DFT results

crystal  space group  method  remark  result  experiment
Fd-3m MgCu2(110) on Pm-3m BaSnO3(100), fit 3  -  r²SCAN+rVV10 with HSE06 band edges  this method failed a lab check: a barrier's change between two metals on one substrate  φ_Bn -0.462 eV; φ_Bp 3.05 eV  -
Pnnm FeP2(101) with a Pnnm RuP2(101) overlayer  -  r²SCAN+rVV10 with HSE06 band edges  -  hole barrier from RuP2 into FeP2 0.509 eV; electron barrier from FeP2 into RuP2 -0.0595 eV  -
tetragonal Mg2Pd5P2  No. 123  DFT (PBEsol)  -  calculated density 7.87 g/cm³; energy relative to competing phases -14 meV per atom; N(E_F) 0.19 per eV per atom  -
P63/mmc TaS2(0001)/P63/mmc Nb2AlC(0001), coincidence cell 2  -  r²SCAN+rVV10  -  work of separation (WoS) 2.97 J/m^2; d_min (film–substrate) 2.44 Å; work function difference (TaS2 minus Nb2AlC) 1.36 eV  -
In0.3125Ga0.6875As0.375Sb0.625/AlxGa1−xSb (x = 0.6875) heterostructure, pseudomorphic on InAs(001)  -  HSE06 + SOC  -  electron barrier from In0.3125Ga0.6875As0.375Sb0.625 into Al0.6875Ga0.3125Sb 0.837 eV; hole barrier from In0.3125Ga0.6875As0.375Sb0.625 into Al0.6875Ga0.3125Sb 0.153 eV; calculated bandgap of In0.3125Ga0.6875As0.375Sb0.625 0.308 eV; calculated bandgap of Al0.6875Ga0.3125Sb 1.30 eV  -
C2/c SrGeO3(10-1) with a R-3m BaSiF6(10-10) overlayer  -  r²SCAN+rVV10 with HSE06 band edges  -  hole barrier from BaSiF6 into SrGeO3 -2.65 eV; electron barrier from SrGeO3 into BaSiF6 2.39 eV  -
Pna21 ZnSiN2(100)/P63/mmc GaS(0001)  -  r²SCAN+rVV10  -  work of separation (WoS) 0.390 J/m^2; d_min (film–substrate) 3.10 Å; interface dipole (ID) 0.268 eV  -
F-43m ZnS(110)/F-43m AlSb(110)  -  r²SCAN+rVV10  -  work of separation (WoS) 0.453 J/m^2; d_min (film–substrate) 2.32 Å; interface dipole (ID) 0.210 eV  -
Fm-3m Li2Te(111)/Fm-3m Na2Se(111)  -  r²SCAN+rVV10  -  work of separation (WoS) 0.633 J/m^2; d_min (film–substrate) 2.54 Å; interface dipole (ID) 0.716 eV  -
(112) tetragonal Mg2Pd8P surface  No. 123  DFT (r2SCAN)  -  surface energy γ 1.47 J/m^2  -
P63/mmc Mg(10-11)/Im-3m Cr(110), coincidence cell 2  -  r²SCAN+rVV10  -  work of separation (WoS) 2.67 J/m^2; d_min (film–substrate) 2.64 Å; work function difference (Mg minus Cr) -0.909 eV  -
In0.25Ga0.75As0.0625Sb0.9375/InxGa1−xSb (x = 0.375) heterostructure, pseudomorphic on GaSb(001)  -  HSE06 + SOC  -  electron barrier from In0.25Ga0.75As0.0625Sb0.9375 into In0.375Ga0.625Sb 0.0570 eV; hole barrier from In0.25Ga0.75As0.0625Sb0.9375 into In0.375Ga0.625Sb -0.0734 eV; calculated bandgap of In0.25Ga0.75As0.0625Sb0.9375 0.345 eV; calculated bandgap of In0.375Ga0.625Sb 0.329 eV  -
I4/mmm In(101)/Fm-3m HgF2(111)  -  r²SCAN+rVV10  this method failed a lab check: work of separation  work of separation (WoS) 1.92 J/m^2  -
Fm-3m Pt(111)/Fm-3m K2Te(111), coincidence cell 2  -  r²SCAN+rVV10  -  d_min (film–substrate) 2.76 Å; interface dipole (ID) 4.48 eV  -
orthorhombic SrHfO3  No. 62  DFT (r2SCAN)  -  enthalpy of formation -3.65 eV atom⁻¹  formation enthalpy = -1784 kJ/mol (298 K, Kubaschewski's thermochemical tables)
rhombohedral Ti3CN  No. 160  r²SCAN+rVV10  -  volume per atom 11.5 Å^3/atom  -